Within PBEsol+D3(BJ), Ba₂HfSe₄ in #139 (+1% biaxial strain parallel to (001)) is found to have a lowest zone-center optical phonon frequency (negative if imaginary) of -37.97 1/cm.

K₂PbHgCl₆ in #146 was studied in PBEsol, where its bulk elastic modulus equals 27 GPa.

Within PBEsol, Cu₆AlGe in #187 is found to have a bulk elastic modulus of 150 GPa.

Zn2CdHgS3Se in Amm2 (+2.25% biaxial strain in the (100) plane) was studied in PBEsol, where its lowest zone-center optical phonon frequency (negative if imaginary) equals 31.55 1/cm.

Within DD-r2SCANH, Sc₂AlN₃ in #12 (strained +2.25% in shear between [010] and [100]) is found to have a computed lowest direct band-gap energy E_dir of 2.554 eV.

Within PBEsol, V₅Au in #65 is found to have a V/N of 13.5 Å³/atom.

Pt₃MoSe₂Te₆ in #156 was studied in r2SCAN+rVV10+SOC, where its V/N equals 24.8 Å³/atom.

CaPdP in #194 was studied in PET-OMat-S (machine-learned potential), where its c44 equals 27.26 GPa, its VRH Poisson's ratio equals 0.341, its longitudinal sound speed in the polycrystalline material equals 4.858 km/s, its S-wave velocity of the polycrystalline material equals 2.389 km/s and its Debye temperature (elastic) equals 292.5 K.

Within optB88-vdW, LaRh₂PtB in #123 (remark: doubtful: it includes the strain energy of another functional's geometry) is found to have a formation energy of -0.73 eV per atom.

Cu2Sc2STe3 in C2 (+1.5% biaxial strain in the (100) plane, other dimensions held) was studied in r2SCANh+SOC, where its computed lowest direct band-gap energy E_dir equals 1.139 eV, its strain energy E_s equals 4.038 meV atom⁻¹ and its average of the two in-plane principal stresses (tension taken as positive) equals 1.738 GPa.

ordered Sc₀.₅Al₀.₂₅Ga₀.₂₅N in #12 ((001) biaxial strain, ε_∥ = +2.4%, ε_⊥ = 0) was studied in r²SCAN, where its average nearest-neighbour interatomic distance equals 2.139 Å, its shortest N–neighbor distance in the first coordination shell equals 2.093 Å and its longest N bond length in the first coordination shell equals 2.259 Å.

CaCdGe in #129 was studied in HSE06, where its formation energy equals -0.47 eV per atom.

Sr₂MgAlIn₂ in #8 was studied in r²SCAN, where its average distance from In to its 10 nearest neighbors equals 3.335 Å and its average distance from Al to its 10 nearest neighbors equals 3.299 Å.

Within HSE06, Ba2Ag2Al in Immm (on the lattice of Sr2Ag2Al) is found to have a D(E) averaged from about 0.2 eV below to about 0.2 eV above E_F of 0.574 states/eV per atom.

Ga3AlBP5 in R3m (-1.5% uniaxial strain along [11-20]) was studied in r²SCAN, where its lowest zone-center optical phonon frequency (negative if imaginary) equals 64.45 1/cm.

ordered Cd₀.₂₅Hg₀.₇₅Se₀.₅S₀.₂₅Te₀.₂₅ in #8 was studied in r²SCAN, where its formation energy equals -0.34 eV per atom.

Sn₂MoSiO₆ in #146 was studied in rVV10, where its c13 equals 16.37 GPa, its c33 equals 29.58 GPa, its c44 equals 14.60 GPa and its VRH Poisson's ratio equals 0.331.

CaCd₃Zn in #107 was studied in SevenNet-0 (machine-learned potential), where its lowest zone-center optical phonon frequency (negative if imaginary) equals 49.52 1/cm.

Within PBEsol+D3(BJ), CuIn₄AlS₈ in #111 (remark: doubtful) is found to have a hole effective mass (harmonic mean over directions) of 2.201 m0.

Within rVV10, AgGaSSe in #12 (cell parameters taken from InGaSSe) (remark: without LO-TO splitting) is found to have a highest phonon wavenumber at q = 0 (without LO–TO splitting) of 270 1/cm.

Within r²SCAN, DyTi2Co2 in Fmmm (remark: doubtful: the cell isn't fully relaxed) is found to have a D(E) averaged from about 0.4 eV below to about 0.4 eV above E_F of 1.317 states/eV per atom, a spin polarization P close to the Fermi level of -43.18 % and a highest spin magnetic moment among all atomic sites of 4.864 μ_B.

YScPdCu in #216 was studied in r2SCAN+SOC, where its D(E) averaged from about 0.2 eV below to about 0.2 eV above E_F equals 0.674 states/eV per atom.

Within r²SCAN, HfZr₂Pt₃In₃ in #38 is found to have a V/N of 19.5 Å³/atom.

Within r²SCAN, Al₄Pb in #87 is found to have a lowest zone-center optical phonon frequency (negative if imaginary) of 97.42 1/cm.

ordered Hf₀.₇₅Ti₀.₂₅S₂ in #166 was studied in LDA, where its bulk elastic modulus equals 51 GPa.

Within PET-OMat-S (machine-learned potential), Cr2IrRh in P4/mmm is found to have a V/N of 13.0 Å³/atom.

Within PBEsol, rock-salt TiN in #225 (-1.2% biaxial strain parallel to (111)) is found to have a V/N of 9.1 Å³/atom. Measurements on unstrained TiN (Fm-3m) find a volume of 9.51 Å³/atom (diffraction).

Within MACE-MPA-0 (machine-learned potential), Lu3As2S in P-3m1 is found to have a bulk elastic modulus of 86 GPa.

Within r²SCAN, Hg₄MgZnSe₄Te₂ in #21 is found to have a largest normal-mode wavenumber at the simulation cell's Brillouin-zone center of 267.1 1/cm and a ΔE_mix vs. I4̄m2 Hg₂ZnSe₂Te and I4̄m2 Hg₂MgSe₂Te of -0.562 meV atom⁻¹.

CdIn₂PbO₆ in #148 was studied in HSE06, where its m_e* equals 0.19 m0.

Within AK13, CdBeSSe in #156 is found to have a mean clamped-ion dielectric constant of 5.017 and a directionally averaged long-wavelength refractive index of 2.240.

BaMgGa3 in I-4m2 was studied in PET-OMAD-S (machine-learned potential), where its arithmetic mean of the Voigt and Reuss shear moduli equals 26.90 GPa, its isotropic Young's modulus in the Voigt–Reuss–Hill (VRH) scheme equals 66.55 GPa, its c11 equals 67.03 GPa, its c12 equals 29.30 GPa, its c13 equals 29.38 GPa and its c33 equals 69.77 GPa.